Calculated properties

A Pd_Ga center in Ga₂S₂Te [I4₁md, no. 109] (1 out of 12) was studied in TASK, where its total spin magnetic moment of the cell equals 1 μB and its highest spin moment of any atom equals 0.357 μB.
W₂MoTe₆ [P6̄m2, no. 187] was studied in HSE06, where its calculated widest gap in the density of states around E_F equals 1.231 eV and its calculated energy separation between the highest filled and lowest empty states equals 1.231 eV.
Within OFR2, Li₂Ba₂ThS₅ [C2/m, no. 12] is found to have a harmonic mean of the directional hole effective masses of 0.775 mₑ.
The (010) surface of Sc5GeS5 [C2/m] (7.8 Å film) was studied in r²SCAN+D3(BJ)-ATM, where its DOS near E_F (about ±0.2 eV) equals 0.310 states/eV per atom.
a (100)-oriented MoRuGe₄ surface [P2₁/m, no. 11] (t_film = 18.9 Å) was studied in PBEsol, where its WF equals 4.6 eV.
Within LDA, a Te_Cl center in CdC₄N₂H₄Cl₂ [C2/m, no. 12] (1 out of 4) (remark: doubtful: the k-mesh, or the interpolation on it, may be too coarse) is found to have a total spin magnetic moment of the cell of 0.333 μB and a highest spin moment of any atom of 0.189 μB.
Within TASK, the (100) surface of BeHg3Te4 [I-42m] (9.4 Å film) is found to have a conduction band minimum below the vacuum level of 4.6 eV.
Within PBEsol, a neutral Sb_Co center (4-fold site) in MgCo₆SbAs₃ [P6̄m2, no. 187] (33-site supercell) is found to have a DOS near E_F (about ±0.4 eV) of 0.713 states/eV per atom, a total spin magnetic moment of the cell of 0.000 μB, a highest spin moment of any atom of 0.000 μB and a near-E_F spin polarization of -5.56 %.
Within PBEsol, a Mn_Co center (site 1 of 2) in Sr₂Co₂O₅ [Cm, no. 8] (1 out of 8) is found to have a cell length a of 7.641 Å, a lattice constant b of 15.46 Å, a lattice constant c of 5.384 Å, a mean dopant–neighbour distance over the 4 closest atoms of 1.885 Å and an atomic volume change ΔΩ/Ω_0 of -0.442 %.
Within EV93, a neutral Zr interstitial in Ba2ZrTiO6 [P4mm] (30-atom cell) is found to have a total spin magnetic moment of the cell of 1.996 μB and a highest spin moment of any atom of 0.985 μB.
Within ωB97X, Hf substituting for Sn in 4H-SnS2 [P63mc] (1 in 8) is found to have a calculated widest gap in the density of states around E_F of 6.075 eV and a calculated energy separation between the highest filled and lowest empty states of 6.075 eV. Experiment gives undoped SnS2 (4-layer polytype, P63mc) a band gap of 2.22 eV (optical absorption).
Within PBEsol, RuPtNiAl₃ [P4mm, no. 99] is found to have a lowest zone-center optical phonon frequency (negative if imaginary) of 96.37 cm⁻¹.